At the the Bethe-Salpeter equation (on r2SCAN's bands) level, cubic GeP4Br4 (F-43m) shows a S_1 exciton binding energy (BSE) of 0.681 eV and an exciton singlet–triplet splitting of 42.8 meV.
According to the Bethe-Salpeter equation (on r2SCAN's bands), orthorhombic CsTaB2O6 (Pmn21) has a S_1 exciton binding energy (BSE) of 0.951 eV, an energy offset ΔE of the lowest optically bright exciton from the lowest singlet state of 200 meV, an energy of the first non-dark singlet exciton relative to the lowest singlet of 23 meV, a total oscillator strength of the lowest bright exciton of 0.32 per nm³, an oscillator strength of the first bright exciton along its strongest polarization direction of 1.0 per nm³ and an exciton singlet–triplet splitting of 236.0 meV.
At the the Bethe-Salpeter equation (on r2SCAN's bands) level, Na3PO2S2 (Fmm2) (gap: G0W0) shows a S_1 exciton binding energy (BSE) of 1.539 eV, an energy offset ΔE of the lowest optically bright exciton from the lowest singlet state of 0.000 meV, a total oscillator strength of the lowest bright exciton of 0.27 per nm³, an oscillator strength of the first bright exciton along its strongest polarization direction of 0.8 per nm³ and an exciton singlet–triplet splitting of 534.2 meV.
According to the Bethe-Salpeter equation (on r2SCAN's bands), rhombohedral KCaCeSbO6 (R3) has a S_1 exciton binding energy (BSE) of 1.222 eV, an energy offset ΔE of the lowest optically bright exciton from the lowest singlet state of 371 meV, a total oscillator strength of the lowest bright exciton of 0.15 per nm³ and an exciton singlet–triplet splitting of 14.8 meV.
According to the Bethe-Salpeter equation (on r2SCAN's bands), Ag2CO3 (P21/m) has a S_1 exciton binding energy (BSE) of 0.454 eV, an energy of the first non-dark singlet exciton relative to the lowest singlet of 0.000 meV and an exciton singlet–triplet splitting of 384.8 meV.
At the the Bethe-Salpeter equation (on r2SCAN's bands) level, BiScWO6 (P3) shows a S_1 exciton binding energy (BSE) of 0.320 eV, an energy offset ΔE of the lowest optically bright exciton from the lowest singlet state of 0.000 meV, a total oscillator strength of the lowest bright exciton of 0.65 per nm³, an oscillator strength of the first bright exciton along its strongest polarization direction of 1.0 per nm³ and an exciton singlet–triplet splitting of 78.7 meV.
At the the Bethe-Salpeter equation (on r2SCAN's bands) level, monoclinic metaboric acid (Cc) (gap: G0W0) shows a S_1 exciton binding energy (BSE) of 1.008 eV, an energy offset ΔE of the lowest optically bright exciton from the lowest singlet state of 0.000 meV, a total oscillator strength of the lowest bright exciton of 1.38 per nm³ and an exciton singlet–triplet splitting of 180.5 meV.
At the the Bethe-Salpeter equation (on r2SCAN's bands) level, cubic potassium calcium chloride (gap: G0W0) shows a S_1 exciton binding energy (BSE) of 0.983 eV, an energy offset ΔE of the lowest optically bright exciton from the lowest singlet state of 0.000 meV, a total oscillator strength of the lowest bright exciton of 11.68 per nm³, an oscillator strength of the first bright exciton along its strongest polarization direction of 11.7 per nm³ and an exciton singlet–triplet splitting of 156.9 meV.
At the the Bethe-Salpeter equation (on r2SCAN's bands) level, rhombohedral thallium hexafluoroarsenate (R-3) (gap: G0W0) shows a S_1 exciton binding energy (BSE) of 1.948 eV, an energy offset ΔE of the lowest optically bright exciton from the lowest singlet state of 369 meV, a total oscillator strength of the lowest bright exciton of 2.14 per nm³, an oscillator strength of the first bright exciton along its strongest polarization direction of 6.4 per nm³ and an exciton singlet–triplet splitting of 411.4 meV.
In the lab, Al2O3 (R-3c) shows an exciton binding of 0.13 eV (from a model of the critical points, by vacuum ultraviolet spectroscopy). At the the Bethe-Salpeter equation (on r2SCAN's bands) level, alpha-alumina shows a S_1 exciton binding energy (BSE) of 0.512 eV, an energy offset ΔE of the lowest optically bright exciton from the lowest singlet state of 0.000 meV, a total oscillator strength of the lowest bright exciton of 2.20 per nm³ and an oscillator strength of the first bright exciton along its strongest polarization direction of 6.6 per nm³.
According to the Bethe-Salpeter equation (on r2SCAN's bands), HgCrF8 (P-1) has a S_1 exciton binding energy (BSE) of 0.315 eV and an exciton singlet–triplet splitting of 65.8 meV.
At the the Bethe-Salpeter equation (on r2SCAN's bands) level, tetragonal Cs2RbHgH4F (I4/mcm) shows a S_1 exciton binding energy (BSE) of 0.587 eV, an energy offset ΔE of the lowest optically bright exciton from the lowest singlet state of 0.000 meV, a total oscillator strength of the lowest bright exciton of 1.32 per nm³, an oscillator strength of the first bright exciton along its strongest polarization direction of 4.0 per nm³ and an exciton singlet–triplet splitting of 645.5 meV.
At the the Bethe-Salpeter equation (on r2SCAN's bands) level, Cs2RbNa2H5 (I4/mmm) shows a S_1 exciton binding energy (BSE) of 0.941 eV, an energy offset ΔE of the lowest optically bright exciton from the lowest singlet state of 0.000 meV, an energy of the first non-dark singlet exciton relative to the lowest singlet of 0.000 meV, a total oscillator strength of the lowest bright exciton of 1.48 per nm³, an oscillator strength of the first bright exciton along its strongest polarization direction of 2.2 per nm³ and an exciton singlet–triplet splitting of 369.8 meV.
At the the Bethe-Salpeter equation (on r2SCAN's bands) level, trigonal Rb2BaS2 (P-3m1) shows a S_1 exciton binding energy (BSE) of 0.484 eV, an energy offset ΔE of the lowest optically bright exciton from the lowest singlet state of 0.000 meV, a total oscillator strength of the lowest bright exciton of 3.02 per nm³ and an oscillator strength of the first bright exciton along its strongest polarization direction of 4.5 per nm³.
At the the Bethe-Salpeter equation (on r2SCAN's bands) level, schafarzikite-type zinc antimonite (gap: G0W0) shows a S_1 exciton binding energy (BSE) of 0.457 eV, an energy offset ΔE of the lowest optically bright exciton from the lowest singlet state of 278 meV, an energy of the first non-dark singlet exciton relative to the lowest singlet of 183 meV and an exciton singlet–triplet splitting of 240.3 meV.
According to the Bethe-Salpeter equation (on r2SCAN's bands), PbCl2-type stannous chloride has a S_1 exciton binding energy (BSE) of 0.519 eV, an energy offset ΔE of the lowest optically bright exciton from the lowest singlet state of 106 meV, a total oscillator strength of the lowest bright exciton of 1.24 per nm³ and an exciton singlet–triplet splitting of 395.5 meV.
At the the Bethe-Salpeter equation (on r2SCAN's bands) level, rhombohedral calcium tetraborate (R-3) (gap: G0W0) shows a S_1 exciton binding energy (BSE) of 1.082 eV, an energy offset ΔE of the lowest optically bright exciton from the lowest singlet state of 0.000 meV, an energy of the first non-dark singlet exciton relative to the lowest singlet of 0.000 meV, a total oscillator strength of the lowest bright exciton of 0.31 per nm³, an oscillator strength of the first bright exciton along its strongest polarization direction of 0.5 per nm³ and an exciton singlet–triplet splitting of 197.3 meV.
At the the Bethe-Salpeter equation (on r2SCAN's bands) level, monoclinic AlSeCl (P21/m) (gap: HSE06) shows a S_1 exciton binding energy (BSE) of 0.534 eV, an energy offset ΔE of the lowest optically bright exciton from the lowest singlet state of 499 meV and an exciton singlet–triplet splitting of 168.9 meV.
According to the Bethe-Salpeter equation (on r2SCAN's bands), monoclinic metaarsenous acid (Pc) has a S_1 exciton binding energy (BSE) of 1.443 eV, an energy offset ΔE of the lowest optically bright exciton from the lowest singlet state of 0.000 meV, an energy of the first non-dark singlet exciton relative to the lowest singlet of 0.000 meV, a total oscillator strength of the lowest bright exciton of 4.69 per nm³, an oscillator strength of the first bright exciton along its strongest polarization direction of 14.1 per nm³ and an exciton singlet–triplet splitting of 927.3 meV.
According to the Bethe-Salpeter equation (on r2SCAN's bands), cubic Sr2OsH6 (Fm-3m) has a S_1 exciton binding energy (BSE) of 0.930 eV and an exciton singlet–triplet splitting of 173.8 meV.
At the the Bethe-Salpeter equation (on r2SCAN's bands) level, NaOsAlH6 (F-43m) shows a S_1 exciton binding energy (BSE) of 0.416 eV, an energy offset ΔE of the lowest optically bright exciton from the lowest singlet state of 129 meV, a total oscillator strength of the lowest bright exciton of 0.34 per nm³ and an exciton singlet–triplet splitting of 17.7 meV.
At the the Bethe-Salpeter equation (on r2SCAN's bands) level, double perovskite LiSr2ReO6 (I4/m) (gap: HSE06) shows a S_1 exciton binding energy (BSE) of 1.134 eV, an energy offset ΔE of the lowest optically bright exciton from the lowest singlet state of 523 meV, a total oscillator strength of the lowest bright exciton of 0.33 per nm³, an oscillator strength of the first bright exciton along its strongest polarization direction of 1.0 per nm³ and an exciton singlet–triplet splitting of 475.0 meV.
According to the Bethe-Salpeter equation (on r2SCAN's bands), rhombohedral Ba2PbCeO6 (R-3) has a S_1 exciton binding energy (BSE) of 0.729 eV, an energy offset ΔE of the lowest optically bright exciton from the lowest singlet state of 436 meV, a total oscillator strength of the lowest bright exciton of 0.16 per nm³, an oscillator strength of the first bright exciton along its strongest polarization direction of 0.5 per nm³ and an exciton singlet–triplet splitting of 155.4 meV.
At the the Bethe-Salpeter equation (on r2SCAN's bands) level, cubic potassium orthovanadate (I-43m) (gap: G0W0) shows a S_1 exciton binding energy (BSE) of 2.743 eV, an energy difference ΔE between the lowest bright exciton and the lowest singlet state of 286 meV, a total oscillator strength of the lowest bright exciton of 0.98 per nm³, an oscillator strength of the first bright exciton along its strongest polarization direction of 1.0 per nm³ and an exciton singlet–triplet splitting of 372.5 meV.
According to the Bethe-Salpeter equation (on r2SCAN's bands), monoclinic CaGeP2S6 (P21) (gap: HSE06) has a S_1 exciton binding energy (BSE) of 0.422 eV, an energy offset ΔE of the lowest optically bright exciton from the lowest singlet state of 315 meV, an energy of the first non-dark singlet exciton relative to the lowest singlet of 0.000 meV and an exciton singlet–triplet splitting of 230.3 meV.
According to the Bethe-Salpeter equation (on r2SCAN's bands), tetragonal Na2ZnH4 (I4/mmm) has a S_1 exciton binding energy (BSE) of 0.324 eV, an energy of the first non-dark singlet exciton relative to the lowest singlet of 0.000 meV and an exciton singlet–triplet splitting of 407.4 meV.
At the the Bethe-Salpeter equation (on r2SCAN's bands) level, rhombohedral Y6WO12 (R-3) (gap: G0W0) shows a S_1 exciton binding energy (BSE) of 1.118 eV, an energy offset ΔE of the lowest optically bright exciton from the lowest singlet state of 517 meV, an energy of the first non-dark singlet exciton relative to the lowest singlet of 309 meV, a total oscillator strength of the lowest bright exciton of 0.16 per nm³, an oscillator strength of the first bright exciton along its strongest polarization direction of 0.2 per nm³ and an exciton singlet–triplet splitting of 214.4 meV.
At the the Bethe-Salpeter equation (on r2SCAN's bands) level, trigonal Li2TiBr6 (P-31m) (gap: G0W0) shows a S_1 exciton binding energy (BSE) of 0.906 eV, an energy difference ΔE between the lowest bright exciton and the lowest singlet state of 79 meV, a total oscillator strength of the lowest bright exciton of 0.22 per nm³, an oscillator strength of the first bright exciton along its strongest polarization direction of 0.7 per nm³ and an exciton singlet–triplet splitting of 161.4 meV.
According to the Bethe-Salpeter equation (on r2SCAN's bands), orthorhombic gallium oxychloride (Pca21) has a S_1 exciton binding energy (BSE) of 0.740 eV, an energy offset ΔE of the lowest optically bright exciton from the lowest singlet state of 0.000 meV, a total oscillator strength of the lowest bright exciton of 0.31 per nm³ and an oscillator strength of the first bright exciton along its strongest polarization direction of 0.9 per nm³.
According to the Bethe-Salpeter equation (on r2SCAN's bands), RbK2PdF5 (Pnma) has a S_1 exciton binding energy (BSE) of 4.005 eV, an energy of the first non-dark singlet exciton relative to the lowest singlet of 2907 meV and an exciton singlet–triplet splitting of 547.9 meV.
At the the Bethe-Salpeter equation (on r2SCAN's bands) level, cubic cesium silver indium chloride (gap: G0W0) shows a S_1 exciton binding energy (BSE) of 0.312 eV.
According to the Bethe-Salpeter equation (on r2SCAN's bands), hexagonal AcAgO2 (P63/mmc) (gap: G0W0) has a S_1 exciton binding energy (BSE) of 0.587 eV, an energy offset ΔE of the lowest optically bright exciton from the lowest singlet state of 360 meV and an energy of the first non-dark singlet exciton relative to the lowest singlet of 360 meV.